| formula | symmetry | case | method | remark | result | observed |
|---|---|---|---|---|---|---|
| W₂SeTe₃ | P3̄m1 | P3̄m1 ordered phase, 20% dissimilar pairs | PET-OMat-S+D3(BJ) (machine-learned potential) | - | bulk modulus K 51 GPa | - |
| diniobium carbide (Nb₂C) | P3̄m1 | - | LAK | - | volume 15 Å³/atom | - |
| TaMo7 | C2/m | at 4 GPa | GGA-PBE | - | volume 16 Å³/atom | - |
| WZ indium phosphide | - | - | CHGNet 0.3.0 (machine-learned potential) | - | volume 26 Å³/atom | InP (F-43m): volume = 25.41 Å³/atom (diffraction) |
| Cu₂SbNi₃O₈ | P6₃mc | - | r²SCAN | - | net magnetization 0.5 Bohr magnetons per atom | - |
| CsCl-type RuTi | - | +2.4% [110] uniaxial strain, lateral dimensions fixed | r²SCAN | - | mean density of states in a window of roughly ±0.2 eV centred on E_F 0.223 states/eV per atom; average band velocity magnitude at E_F 7.217 10⁵ m/s; E_strain 8.464 meV atom⁻¹; uniaxial tensile stress (negative in compression) 8.489 GPa | - |
| Sn₂GeSiO₈ | I4̄ | - | GGA-PBEsol | - | volumetric mass density 6.396 g/cc; nearest-neighbor distance averaged over all atoms 1.786 angstrom; unit-cell parameter a 4.753 angstrom; unit-cell edge length c 10.71 angstrom; ⟨d_NN⟩ (Sn site, 8-fold coordination) 2.200 angstrom | - |
| orthorhombic perovskite barium titanate | - | +0.5% equibiaxial strain in (001) | HSE06 | - | calculated minimum direct energy gap 4.433 eV | unstrained BaTiO3 (P4mm): smallest direct gap = 3.05 eV (298 K, optical absorption) |
| SnSrF₄ | P2₁ | - | GGA-PBE | - | formation energy from the elements -3.0 eV per atom | - |
| Cu3Au-type Cu₃Pd | - | Pm-3m starting model | GGA-PBE | doubtful | average band velocity magnitude at E_F 6.314 10⁵ m/s | - |
| KHg | P-1 | +3% biaxial strain in the (001) plane, other dimensions held | GGA-PBE | - | mean density of states in a window of roughly ±0.2 eV centred on E_F 0.471 states/eV per atom | - |
| LiInPCl | P-6m2 | - | SevenNet-0 (machine-learned potential) | - | formation energy from the elements -0.5 eV per atom | - |
| gamma-copper(I) chloride | - | - | GFN1-xTB (tight binding) | - | volume 21 Å³/atom | volume = 19.90 Å³/atom (diffraction) |
| InScSb₂Se₆ | - | atomically thin sheet | MS2 | doubtful | ionization potential 5.3 eV | - |
| GaGdMg | P6̄2m | - | SevenNet-0 (machine-learned potential) | - | formation energy from the elements -0.5 eV per atom | - |
| AlB2-type Ni₂Th | - | - | r²SCAN+rVV10 | - | formation energy from the elements -0.4 eV per atom | - |
| NiNbSi | F4̄3m | - | r²SCAN | - | formation energy from the elements -0.4 eV per atom | - |
| theta-TaN | P-6m2 | +3.6% uniaxial strain along [0001], other dimensions held | GGA-PBEsol | without LO-TO splitting | highest optical phonon frequency at Γ 489 cm^-1 | - |
| Zn₂Mg₂S₃Se | P3m1 | - | MACE-MPA-0 (machine-learned potential) | - | isotropic shear modulus μ (Hill approximation) 24.01 GPa; Young's modulus (Voigt–Reuss–Hill average) 63.41 GPa; c11 93.81 GPa; c12 45.84 GPa; c13 37.03 GPa; c33 102.7 GPa | - |
| In₃BiO₆ | R3 | +1% equibiaxial strain in (0001) | MACE-MPA-0 (machine-learned potential) | - | volume 14 Å³/atom | - |
| Sn₂TiS₆ | - | atomically thin sheet, in-plane ε_xx = ε_yy = +1.5% | GGA-PBE | doubtful | electron band mass 0.92 m_e | - |
| SnSiGe₂ | Pmm2 | - | GFN1-xTB (tight binding) | - | volume 26 Å³/atom | - |
| manganese(II) iodide (MnI₂) | C2/m | - | r²SCAN+rVV10 | - | isotropic shear modulus μ (Hill approximation) 11.00 GPa; Young's modulus (Voigt–Reuss–Hill average) 27.82 GPa; max. atomic spin moment m_s 4.539 μB; Poisson's ratio (Voigt–Reuss–Hill average) 0.265 | MnI2 (trigonal, P-3m1): ordered moment = 4.6 μB (for Mn, 1.3 K) |
| Al₃P₂As | Imm2 | - | GGA-PBE | - | volumetric mass density 2.777 g/cc; nearest-neighbor distance averaged over all atoms 2.398 angstrom; unit-cell parameter a 3.947 angstrom; b 11.84 angstrom; unit-cell edge length c 5.576 angstrom; ⟨d_NN⟩ (Al site, 4-fold coordination) 2.416 angstrom | - |
| SnSi₇C₈ | Pm | - | PET-OMAD-S (machine-learned potential) | - | bulk modulus K 201 GPa | - |
| SnSi₅C₃Ge₃ | P3m1 | - | GGA-PBE | - | mean density of states in a window of roughly ±0.4 eV centred on E_F 0.133 states/eV per atom | - |
| Cr₂Ca₃O₆ | I4/mmm | - | PBE+U | - | formation energy from the elements -2.8 eV per atom | - |
| VSClBr | Imm2 | - | PBE+D3(BJ) | - | volume 22 Å³/atom | - |
| Hg₄CdS₅ | Imm2 | - | Stillinger-Weber (force field) | - | isotropic shear modulus μ (Hill approximation) 27.19 GPa; Young's modulus (Voigt–Reuss–Hill average) 71.85 GPa; Poisson's ratio (Voigt–Reuss–Hill average) 0.321; polycrystalline longitudinal sound velocity 3.808 km/s; aggregate shear-wave velocity V_S 1.954 km/s; θ_D^el 222.6 K | - |
| InScN₂ | C2/m | +1.6% equibiaxial strain in (001) | GGA-PBE | - | unit-cell parameter a 10.99 angstrom; b 3.323 angstrom; unit-cell edge length c 5.583 angstrom; volumetric mass density 6.211 g/cc; nearest-neighbor distance averaged over all atoms 2.280 angstrom; shortest Sc–neighbor distance in the first coordination shell 2.271 angstrom | - |
| SrInBi | P63/mmc | - | LAK | - | mean density of states in a window of roughly ±0.2 eV centred on E_F 0.354 states/eV per atom | - |
| TiZrC₂ | P4/mmm | - | r²SCAN | - | volume 12 Å³/atom | - |